Calculated properties

ordered W₀.₅Mo₀.₅S₃ [P4mm, no. 99] by WC → energy of formation -0.13 eV/atom
Hf2ZrO6 [I4/mmm], at 4 GPa by r²SCAN → mean electron mass 1.02 m_e
Sr₂MgIrO₆ [Fm3̄m, no. 225] by GGA-PBE → energy of formation -2.07 eV/atom
cubic perovskite CsPbBr₃, [110] axis strained by +3%, remaining dimensions unchanged by LAK → hole mass (harmonic mean over directions) 0.231 m_e, energy relative to the unstrained cell 3.423 meV/atom, uniaxial stress, positive in tension 0.887 GPa; vs measured: unstrained CsPbBr3 (Pnma): hole mass = 0.24 m_e (single crystal, angle-resolved photoelectron spectroscopy)